{"formula": "Ni", "case": "thin (11-20)-oriented layer, thickness ≈ 8 Å, Co substituted for the outermost Ni", "xc": "LDA", "density of states within about 0.2 eV of the Fermi level [states/eV per atom]": 1.679, "spin polarisation near the Fermi level [%]": -79.63, "largest spin moment on one atom [μB]": 1.868}
{"formula": "K2NaLiAu4S4", "sg": "Imm2", "xc": "MACE-MPA-0 (machine-learned potential)", "remark": "doubtful: it relaxed to a cell whose proportions differ from the given one's by over 8%", "highest zone-centre vibration of the computed cell [cm⁻¹]": 329.2}
{"formula": "GeSi5", "sg": "P3m1", "xc": "WC", "theoretical band gap [eV]": 0.5}
{"formula": "InAlAsSb", "sg": "Pmm2", "case": "neutral Sb vacancy, periodic cell with 32 atoms", "xc": "PBE", "mean outward shift of the defect site's first shell of neighbours [Å]": -0.146, "largest shift of a host atom [Å]": 0.645}
{"formula": "In2Ga4AsSb5", "sg": "Pm", "case": "neutral Ga vacancy (site 2 of 4), periodic cell with 24 atoms", "xc": "PBEsol", "density of states within about 0.4 eV of the Fermi level [states/eV per atom]": 0.317}
{"formula": "SnBeS2", "sg": "Cm", "case": "sheet, 4 layers", "xc": "PBE+D3(BJ)", "remark": "doubtful", "ionization energy [eV]": 6.0}
{"formula": "GaSe", "case": "neutral Ga vacancy in a sheet, periodic cell with 36 atoms", "xc": "PBEsol", "remark": "doubtful", "net spin moment of the cell [μB]": 0.489, "largest spin moment on one atom [μB]": 0.013}
{"formula": "scheelite-type PbMoO4", "case": "(001) surface, 6.0 Å thick film", "xc": "PBEsol", "ionization energy [eV]": 7.1}
{"formula": "Pd4Si3Ge", "sg": "R3", "xc": "PET-OMAD-S (machine-learned potential)", "energy of formation [eV/atom]": -0.5}
{"formula": "HfZrTaSe6", "case": "I incorporated on the Se sublattice (next to 2 Ta and 1 Zr) in a sheet, 1/18 substitution", "xc": "PW91", "remark": "doubtful: it includes the strain energy of another functional's geometry", "substitution energy [eV]": 0.1}
{"formula": "TaNbP2", "sg": "Pmm2", "case": "(110) surface, 8.2 Å thick film", "xc": "PET-OMAD-S (machine-learned potential)", "surface energy [J/m2]": 2.5}
{"formula": "W2MoSi6", "sg": "C2/m", "case": "(100) surface, 11.7 Å film", "xc": "PBEsol", "mean distance to the nearest neighbour [Å]": 2.551, "distance between the film's outermost nuclei [Å]": 10.26, "shortest distance between two atoms [Å]": 2.510}
{"formula": "AuAg3", "sg": "C2/m", "xc": "LDA", "density of states within about 0.2 eV of the Fermi level [states/eV per atom]": 0.247}
{"formula": "NbW", "sg": "Cmme", "case": "(010) surface, 6.9 Å film", "xc": "PBE", "mean distance to the nearest neighbour [Å]": 2.755, "distance between the film's outermost nuclei [Å]": 4.617, "shortest distance between two atoms [Å]": 2.707}
{"formula": "SnSi3", "sg": "P3m1", "case": "(11-20) surface, film thickness: 8.0 Å, termination: H", "xc": "LAK", "ionization energy [eV]": 5.0}
{"formula": "RuCoSi2", "sg": "P4/mmm", "case": "(110) surface, 4.1 Å thick film", "xc": "PBEsol", "surface energy [J/m2]": 1.7}
{"formula": "cristobalite-type AlPO4", "sg": "I-4", "case": "(100) surface, 7.6 Å thick film", "xc": "PBE0@PBE", "theoretical band gap [eV]": 6.3, "expt.": "bulk AlPO4 (phase not stated): optical gap 8.1 eV"}
{"formula": "hcp Al", "sg": "P63/mmc", "case": "(11-20) surface, 9.9 Å thick film", "xc": "PBE", "mean distance to the nearest neighbour [Å]": 2.776, "distance between the film's outermost nuclei [Å]": 8.395, "shortest distance between two atoms [Å]": 2.754}
{"formula": "Ru3Pt", "sg": "Imm2", "case": "(100) surface, 4.1 Å thick film", "xc": "LDA", "remark": "doubtful: it includes the strain energy of another functional's geometry", "surface energy [J/m2]": 3.5}
{"formula": "BaPS3", "sg": "P21/c", "xc": "LDA", "theoretical widest gap near the Fermi level [eV]": 2.975, "theoretical gap between filled and empty levels [eV]": 2.975, "expt.": "band gap 4.3 eV (powder, 295 K, UV-vis diffuse reflectance)"}
{"formula": "cubic spinel ZnIn2O4", "case": "neutral F interstitial, periodic cell with 28 atoms", "xc": "HSE06", "theoretical gap between filled and empty levels [eV]": 0.000}
{"formula": "3C-SiC", "case": "neutral C on the Si site, 54-atom supercell, C-rich conditions", "xc": "LDA", "remark": "doubtful: it includes the strain energy of another functional's geometry", "defect formation energy [eV]": 3.4}
{"formula": "PtNiGe", "sg": "Pmmn", "case": "(100) surface, 4.2 Å film", "xc": "vdW-DF-C09", "work function [eV]": 4.8}
{"formula": "Hf6C5", "sg": "C2/m", "case": "B incorporated on the C sublattice (site 3 of 3), 1/15 substitution", "xc": "PBEsol", "substitution energy [eV]": 1.3}